Simulation summary

Compound  Space group  System  observed  Method  Remark  Calculated band gap [eV]
SrPbTi2O6  I-42m, No. 121  -  Pb0.5Sr0.5TiO3 (alloy): optical gap 3.55 eV (film)  PBE+U  -  2.33
HfGe2SiO8  Pmmm, No. 47  -  -  DFT-LDA  -  1.53
Pb3SnTi2O9  Cmm2  -  -  GGA-PBEsol  -  2.18
InAlAsSb  Pm, No. 6  -  -  SCAN  -  0.00
Sr3HfTi2O9  P4/mmm, No. 123  -  -  r2SCAN+rVV10  -  2.19
Zn2SeTe  P3m1, No. 156  (11-20) plane strained biaxially by +1.5%, remaining dimensions unchanged  unstrained ZnSe0.5Te0.5 (alloy, F-43m): band gap 2.12 eV  GGA-PBE  -  0.32
Ruddlesden-Popper Ba2ZrS4  -  -  -  HSE06@PBE  -  1.72
Al2GaP2As  P3m1, No. 156  -  -  GW (G0W0@LDA)  -  1.55
AgInV2O6  P4/mmm, No. 123  8 GPa  -  GGA-PBEsol  -  0.00
PbZrO3  Amm2, No. 38  biaxially strained by -0.8% in the (010) plane  -  GGA-PBEsol  -  2.57
CaSnPbCl6  P312, No. 149  biaxially strained by +1.2% in the (0001) plane  -  HSE06@PBE  -  3.68
Sc2GaAlO6  Cm, No. 8  -  -  GW (G0W0@PBE)  -  5.39
SnZrS2Se2  P3m1  -  -  HSE06@PBE  -  1.34
KNiPS4  P4_2/mnm, No. 136  biaxially strained by +3% in the (001) plane  -  HSEsol  -  2.82
BaPbN2C2S2Cl2  Pm, No. 6  -2.4% [010] uniaxial strain  -  DFT-LDA  -  2.74
NaCuHBr2  Pmmm, No. 47  5 GPa  -  GGA-PBE  -  0.00
byströmite (MgSb2O6)  -  biaxially strained by +1.5% in the (001) plane  unstrained MgSb2O6 (P42/mnm): band gap 4.05 eV (powder, UV-vis diffuse reflectance)  GGA-PBE  -  0.91
C15 Laves phase TaV2  -  -1.5% [001] uniaxial strain  unstrained TaV2 (C-15, Fd-3m): band gap 0 eV (a metal, no gap)  GGA-PBE  -  0.00
InGaPAs  P3m1, No. 156  [1-100]–[11-20] shear strain: +5.4%  -  PBE0  doubtful: the step to a band edge, which was taken from another method's bands, may not hold here  0.55
HfPtSe3Te  -  two-dimensional crystal, ε_biax = -0.8% in plane  -  GGA-PBE  -  0.00
RbAuC2N2  R-3, No. 148  biaxially strained by -0.8% in the (0001) plane  -  GGA-PBE  -  3.32
Co3Pt2Ni3  P-4m2  -2% biaxial strain in the (001) plane  -  GGA-PBEsol  -  0.00
TaVO5  Pmm2, No. 25  [010]–[001] shear strain: +4.5%  -  HSE  -  2.23
Pb4MoWCr2O12  I4/mmm, No. 139  -  -  HSEsol  not the ground state; doubtful  0.00
LaYAl2O6  I-42m, No. 121  at the lattice parameters of LaBiAl2O6  -  DFT-LDA  -  3.47
LiAlO2  R3m  -  -  HSE06@PBE  -  7.06
Sc3InN4  C2/m, No. 12  -  -  HSE  -  1.80
SnO2  P6_222, No. 180  -  SnO2 (phase not stated): band gap 3.6 eV (bulk, approximate)  HSE06@PBE  -  3.45
Al2AsSb  R3m, No. 160  -  -  PBE0  -  1.74
GeSb2Se2Te2  Pmm2  -  -  HSE  doubtful: the step to a band edge, which was taken from another method's bands, may not hold here  0.31
TiV2NbO8  Cmmm  -1.2% biaxial strain in the (100) plane  -  GGA-PBEsol  -  0.00
Pd2Ni2GeSi3  Pm, No. 6  biaxially strained by +0.75% in the (001) plane  -  GGA-PBEsol  -  0.00